Ta₂Nb₄O₁₅ (Cm) by HSE06@PBE => calculated min. direct gap 4.743 eV
InAl₂P₃ (P3m1), constrained to the InAl₂As₃ lattice by r2SCAN meta-GGA => calculated min. direct gap 1.746 eV
BIBO (bismuth triborate), -2.4% [001] uniaxial strain by HSE06 hybrid DFT => calculated min. direct gap 5.776 eV
PbCdBr₄, two-dimensional structure, strained +0.5% along both in-plane axes by GLLB-SC => calculated min. direct gap 5.085 eV
TiSi₃O₈ (P3), constrained to the GeSi₃O₈ lattice by HSE06 hybrid DFT => calculated min. direct gap 6.315 eV
BiSbN₂F₂, two-dimensional structure by HSE06+D3(BJ) => calculated min. direct gap 3.065 eV
MgZnSe2 (P3m1) by DFT-LDA => calculated min. direct gap 1.457 eV
ordered Hf₀.₅Zr₀.₅O₂ (P4̄m2), +2.4% isotropic strain within the (001) plane by PW91 => calculated min. direct gap 3.877 eV
Ru4GeSi3 (R3) by WC => calculated min. direct gap 0.294 eV
BaFCl (F4̄3m) by HSE06@PBE => calculated min. direct gap 7.981 eV
SnC (tin carbide) (P6₃mc), +3% isotropic strain within the (0001) plane by DFT-LDA => calculated min. direct gap 0.484 eV
GeBiSb₃Se₇ (P3m1) by DFT (PBE) (remark: doubtful: the gap is so narrow that the bands may be crossed or inverted) => calculated min. direct gap 0.018 eV
Hf₃SnO₈ (Cmmm) by SCAN => calculated min. direct gap 2.611 eV
BaSr₂Zn₃O₆ (C2) by DFT (PBEsol) => calculated min. direct gap 2.278 eV
Ta₂O₅ (tantalum pentoxide) (Pmmn) by DFT (PBE) => calculated min. direct gap 2.933 eV; vs lab value: Ta2O5 (Amm2): band gap 4.0 eV (powder, diffuse reflectance)
In₂GaAlAs₄ (R3m) by r2SCAN meta-GGA => calculated min. direct gap 0.362 eV